First-principles data

C1 Si9 in I$\bar{4}$, applied [100]–[001] shear of +4.5% by rSCAN -> calculated band gap 0.6 eV
Al3 Ni1 W1 in I4mm, pressurized to 7.5 GPa by rev-vdW-DF2 -> calculated band gap 0.0 eV
Ba1 Ca1 O6 Ti2 in P4/mmm, ε = +1% along [110], all other strain components zero by GGA-PBEsol -> calculated band gap 1.8 eV
β-gallium(III) oxide in C2/m, +2% uniaxial strain parallel to [010] by GGA-PBEsol -> calculated band gap 2.1 eV [experimental value: unstrained Ga2O3 (C2/m): band gap 4.8 eV (approximate)]
Co1 Ni1 O4, two-dimensional crystal, uniaxial ε = -1% along the shortest lattice translation by GGA-PBE -> calculated band gap 0.0 eV
Ga4 N3 P1 in P$\bar{4}$3m, in the Ga$_{4}$AsN$_{3}$ lattice by SCAN (remark: doubtful: so small a gap may close between the k-points) -> calculated band gap 0.0 eV
Cd1 Hg5 S6 in Pm, under biaxial strain of -1.5% in the (001) plane by GGA-PBE -> calculated band gap 0.0 eV
Zn2SeTe in R3m by PBE+D3(BJ) -> calculated band gap 0.6 eV [experimental value: ZnSe0.5Te0.5 (alloy, F-43m): band gap 2.12 eV]
ordered In$_{0.5}$Ga$_{0.5}$P in Cm by HSE -> calculated band gap 1.5 eV [experimental value: In0.5Ga0.5P (phase not stated): band gap 1.83 eV (p-type)]
Cu1 Pt7 in Fm$\bar{3}$m, ε = +1% along [110], all other strain components zero by GGA-PBE -> calculated band gap 0.0 eV
Cd1 In4 O8 Zn1 in F$\bar{4}$3m, ε = +1.5% along [001], all other strain components zero by HSE06@PBE -> calculated band gap 2.5 eV
α-silicon nitride, ε = +2.4% along [0001], all other strain components zero by HSE06@PBE -> calculated band gap 6.2 eV [experimental value: unstrained Si3N4 (P31c): optical gap 5.6 eV (powder, diffuse reflectance edge)]